Simulation summary

- Na4H4TeS3 (space group P1): PBEsol transverse speed of sound in a polycrystal 2.075 km/s, elastic Debye temperature 264.9 K
- Cd2Hg2Se2STe (space group Pm): Stillinger-Weber (force field) transverse speed of sound in a polycrystal 1.855 km/s, elastic Debye temperature 202.1 K
- Ba4AsSe2F (space group P2/m): PBEsol transverse speed of sound in a polycrystal 1.896 km/s, elastic Debye temperature 195.8 K
- Zn2SiGePAs3 (space group P1): MACE-MPA-0+D3(BJ) (machine-learned potential) transverse speed of sound in a polycrystal 2.589 km/s, elastic Debye temperature 311.7 K
- TiIrRhCd (space group F-43m): PBEsol transverse speed of sound in a polycrystal 2.394 km/s, elastic Debye temperature 324.2 K
- Zr4Ta4AgAu3 intermetallic (space group I4mm): PET-OMAD-S (machine-learned potential) transverse speed of sound in a polycrystal 1.966 km/s, elastic Debye temperature 247.8 K
- Sc2NiAs (space group Amm2): PBEsol transverse speed of sound in a polycrystal 3.452 km/s, elastic Debye temperature 442.6 K
- LaAuO3 (lanthanum gold oxide) (space group Ama2): PBEsol transverse speed of sound in a polycrystal 2.411 km/s, elastic Debye temperature 326.8 K
- CrSi2 (chromium silicide) (space group P4/mmm): HSE06 (remark: not the ground state) transverse speed of sound in a polycrystal 4.968 km/s, elastic Debye temperature 687.3 K [experiment: CrSi2 (P6222): Debye temperature = 793 K (single crystal, from elastic constants, from the single-crystal elastic constants of Nakamura)]
- FeCo4Al3 (space group P4/mmm): r²SCAN transverse speed of sound in a polycrystal 4.328 km/s, elastic Debye temperature 634.2 K
- Mn2Fe2PdPt (space group P2/m): PBEsol (remark: not the ground state) transverse speed of sound in a polycrystal 2.514 km/s, elastic Debye temperature 353.6 K
- Sc2TiN (scandium titanium nitride) (space group Immm): PBEsol transverse speed of sound in a polycrystal 3.686 km/s, elastic Debye temperature 480.9 K
- GdYMn2Fe2Si4 (space group C222): SevenNet-l3i5 (machine-learned potential) transverse speed of sound in a polycrystal 3.062 km/s, elastic Debye temperature 408.2 K
- CoNi2Si3P6 (space group C2): MACE-MPA-0 (machine-learned potential) transverse speed of sound in a polycrystal 2.540 km/s, elastic Debye temperature 333.6 K
- La2Co4SbAs3 (space group Amm2): SevenNet-0 (machine-learned potential) transverse speed of sound in a polycrystal 1.572 km/s, elastic Debye temperature 200.8 K
- MnCoNi3 intermetallic (space group Cm): MACE-MPA-0 (machine-learned potential) transverse speed of sound in a polycrystal 3.195 km/s, elastic Debye temperature 471.6 K
- AgCuCdGeSeS3 (space group P1): PBEsol transverse speed of sound in a polycrystal 2.065 km/s, elastic Debye temperature 248.8 K
- Rh2Cu3 intermetallic (space group I4/mmm): PBEsol transverse speed of sound in a polycrystal 2.463 km/s, elastic Debye temperature 357.0 K
- Rb2SrPb2Se4 (space group C2/m): PBEsol transverse speed of sound in a polycrystal 1.303 km/s, elastic Debye temperature 134.2 K
- BaSrSnTe3 (barium strontium tin telluride) (space group C2/m): PBEsol transverse speed of sound in a polycrystal 1.859 km/s, elastic Debye temperature 185.6 K
- Ba8PdPtP2 (barium palladium platinum phosphide) (space group C2/m): HSE06 transverse speed of sound in a polycrystal 1.111 km/s, elastic Debye temperature 101.3 K
- GaAlSe2 (gallium aluminum selenide) (space group Pnma): PBEsol transverse speed of sound in a polycrystal 2.188 km/s, elastic Debye temperature 253.3 K
- GaPSSe3 (space group P1): PBEsol transverse speed of sound in a polycrystal 1.882 km/s, elastic Debye temperature 213.4 K
- Cs2SrZn2Se3S (space group Cm): PBEsol transverse speed of sound in a polycrystal 1.806 km/s, elastic Debye temperature 193.1 K